First-principles data

cubic boron nitride (space group F4̄3m), under uniaxial strain of +1% in the [001] direction
functional: PBEsol
total (electronic + ionic) dielectric constant: 6.9
observed: unstrained BN (F-43m): static permittivity = 7.1 (300 K, infrared reflectivity)

orthorhombic Mg₂ZnSTe₂ (space group Imm2)
functional: PBEsol
total (electronic + ionic) dielectric constant: 9.1

trigonal SrMgCdH₆ (space group P312)
functional: r2SCAN
total (electronic + ionic) dielectric constant: 17.4

rhombohedral Y₆WO₁₂ (space group R3̄)
functional: r2SCAN+D3(BJ)
total (electronic + ionic) dielectric constant: 21.5

orthorhombic ordered ZnS₀.₂Te₀.₈ (space group Imm2)
functional: r2SCAN
total (electronic + ionic) dielectric constant: 10.5

rhombohedral CdGa₄P₄Se (space group R3m), under uniaxial strain of +0.5% in the [0001] direction
functional: r2SCAN
total (electronic + ionic) dielectric constant: 11.6

Li2CdI4 (space group P-42m), +2.4% biaxial strain in the (001) plane
functional: r2SCAN
total (electronic + ionic) dielectric constant: 5.6

monoclinic K₂AuCuSe₂ (space group C2/m)
functional: r2SCAN+D3(BJ)-ATM
total (electronic + ionic) dielectric constant: 7.8

tetragonal barium thioaluminate (space group I422)
functional: SG4
total (electronic + ionic) dielectric constant: 8.8

cubic ordered Al₀.₇₅In₀.₂₅N (space group P4̄3m)
functional: N12
total (electronic + ionic) dielectric constant: 9.5

FrNa3I4 (space group Cmmm)
functional: PBEsol
total (electronic + ionic) dielectric constant: 13.9

NaLi2BrI2 (space group I4/mmm), at 3 GPa
functional: AM05
total (electronic + ionic) dielectric constant: 9.8

rhombohedral NaLaSe₂ (space group R3̄m)
functional: r2SCAN
total (electronic + ionic) dielectric constant: 13.9

rhombohedral silver gallium sulfide (space group R3̄m)
functional: PBEsol
remark: doubtful
total (electronic + ionic) dielectric constant: 13.3
observed: AgGaS2 (I-42d): static permittivity = 8.41 (average over crystal directions)

tetragonal Zr₃GeO₈ (space group I4̄2m), (110) biaxial strain, ε = -2%
functional: PBEsol
total (electronic + ionic) dielectric constant: 24.9

rhombohedral SbInS₃ (space group R3c)
functional: r2SCAN
total (electronic + ionic) dielectric constant: 21.8